First-principles data

| compound | space group | system | experimental value | theory | remark | highest optical phonon frequency at Γ [cm^-1] |
|---|---|---|---|---|---|---|
| AgHg2InSe4 | I-42m, #121 | - | - | PET-MAD-S 1.6 (machine-learned potential) | without LO-TO splitting | 197 |
| GaBiS4 | Cmmm, #65 | - | - | SevenNet-l3i5 (machine-learned potential) | without LO-TO splitting | 314 |
| Cu3SbS4 | P-43m | - | Cu3SbS4 (I-42m): highest zone-centre phonon 340 cm⁻¹ (nanostructure, micro-Raman) | DFT (PBEsol) | without LO-TO splitting | 311 |
| ordered Ge0.25Si0.75 | P-4m2, #115 | biaxial ε_∥ = +0.75%, (001) plane | Ge0.25Si0.75 (diamond-type random alloy, Fd-3m): highest zone-centre phonon 502 cm⁻¹ (film, 300 K, Raman scattering) | DFT (r2SCAN) | without LO-TO splitting | 490 |
| Co2Sn3 | P-3m1 | - | - | DFT (PBEsol) | without LO-TO splitting | 226 |
| Sr2AgO2Br | R-3m, #166 | - | - | PET-MAD-S 1.6 (machine-learned potential) | without LO-TO splitting | 537 |
| Ir2Mg3 | P-3m1, #164 | - | - | hybrid DFT (HSE06) | without LO-TO splitting | 340 |
| Tl2MgSiS4 | I-42m | - | - | hybrid DFT (HSE06) | without LO-TO splitting | 519 |
| Cd2MnI6 | P-31m, #162 | lattice parameters set to Ca2MnI6 values | - | rVV10 | without LO-TO splitting | 133 |
| V4MoC4 | I4/m | - | - | PET-OMAD-S (machine-learned potential) | without LO-TO splitting | 734 |
| Y4Au3Li | P4/mmm, #123 | - | - | hybrid DFT (HSE06) | without LO-TO splitting | 332 |
| BeCd4Se3Te2 | Imm2 | at 2 GPa | - | hybrid DFT (HSE06) | without LO-TO splitting | 458 |
| CuTiF6 | Fm-3m | - | - | DFT (r2SCAN) | doubtful; without LO-TO splitting | 689 |
| WVPd4 | P4/mmm, #123 | - | - | DFT (PBEsol) | without LO-TO splitting | 284 |
| orthorhombic SiSe2 | - | at p = 2 GPa | SiSe2 (bulk chain structure of edge-sharing tetrahedra, Ibam) at ambient pressure: highest zone-centre phonon 515 cm⁻¹ (Raman) | r²SCAN+D3(BJ) | without LO-TO splitting | 513 |
| Sr3PdAs4 | Immm, #71 | biaxially strained by +2.4% in the (001) plane, cell otherwise fixed | - | MACE-MPA-0 (machine-learned potential) | without LO-TO splitting | 190 |
| BaCu2AlS4 | I-42m, #121 | - | - | DFT (PBEsol) | without LO-TO splitting | 447 |
| RbCoSe2 | I-4m2 | - | - | DFT (PBEsol) | without LO-TO splitting | 315 |
| HfNb2Ti3N6 | P312 | - | - | DFT (PBEsol) | without LO-TO splitting | 589 |
| K2Pt3Se4 | Fmmm, #69 | - | - | PET-OMat-S (machine-learned potential) | without LO-TO splitting | 225 |
| Rh4NiAu | P4/mmm, #123 | - | - | hybrid DFT (HSE06) | without LO-TO splitting | 263 |
| HfZrSe2Te2 | P3m1 | - | - | r²SCAN+rVV10 | without LO-TO splitting | 243 |
| La6Cu3Ni | Amm2, #38 | uniaxial ε_[010] = +1%, ε_⊥ = 0 | - | DFT (PBEsol) | without LO-TO splitting | 126 |
| Cd2Zn2S3Te | P3m1, #156 | - | - | DFT (r2SCAN) | without LO-TO splitting | 323 |